First-principles data

compound  space group  system  method  remark  volume per atom [Å3/atom]  lab value
SnGeSi₆  P4̄2m  under 1.5 GPa pressure  GGA-PBEsol  -  21.5  -
Pt2Si  P63/mmc  at 3 GPa  PET-OMat-S (machine-learned potential)  -  14.9  Pt2Si (I4/mmm) at ambient pressure: volume = 15.49 Å³/atom (diffraction)
Ga₅InN₆  Cm  -  GGA-PBEsol  -  12.0  -
β-BiI  -  initial space group C2/m, form 1  PBE+D3(BJ)  -  39.4  volume = 39.78 Å³/atom (diffraction)
Cd₄Hg₄S₇Se  Pm  -  RPBE  -  27.4  -
Ga₂NP  P3m1  under 5 GPa pressure  PBE+D3(BJ)  -  15.2  -
MnZrO₃  R3c  -  GGA-PBE  not the ground state  12.4  -
Pb₂BiTaO₆  P4/mmm  -  GGA-PBE  -  15.7  -
NiFe₅Pt₂  Cmmm  -  MACE-MPA-0 (machine-learned potential)  -  13.0  -
Si₂CO₆  C222  -  r²SCAN  -  11.5  -
Cs₄HgNi₃F₁₂  R3̄m  -  GGA-PBEsol  -  16.8  -
GdNi9In2  P4/mbm  -  PBE+U  -  13.7  -
LuTbFe4  F-43m  -  GGA-PBEsol  -  14.5  -
Al₂InGaO₆  P6̄m2  -  r²SCAN  -  10.8  -
CrNbO₂S₂  Cmmm  -  GGA-PBE  -  14.5  -
A15 Ta₃Sn  -  -  GGA-PBE  -  19.0  volume = 18.36 Å³/atom (diffraction)